{"formula": "tetragonal indium monotelluride", "case": "under uniaxial strain of +1.6% in the [001] direction", "xc": "SCAN", "remark": "doubtful: the gap is so narrow that the bands may be crossed or inverted", "calculated electronic band gap [eV]": 0.13, "experiment": "unstrained InTe (tetragonal TlSe-type, I4/mcm): band gap = 0.4 eV (77 K, scanning tunnelling spectroscopy)"}
{"formula": "CH6N4O4", "sg": "P21/c", "case": "at 2 gigapascals", "xc": "PBEsol+D3", "volume [Å³ per atom]": 7.5, "experiment": "CH6N4O4 (P21/c) at ambient pressure: volume = 9.09 Å³/atom (296 K, diffraction)"}
{"formula": "CuAgSc2S3Te", "sg": "Cm", "case": "same cell size and shape as CuAgAl2S3Te", "xc": "HSE06", "calculated smallest direct gap [eV]": 1.531, "directional harmonic mean hole mass ⟨1/m_h*⟩⁻¹ [m_0]": 0.726}
{"formula": "TaAl5", "sg": "R32", "xc": "MACE-MPA-0 (machine-learned potential)", "volume [Å³ per atom]": 15.7}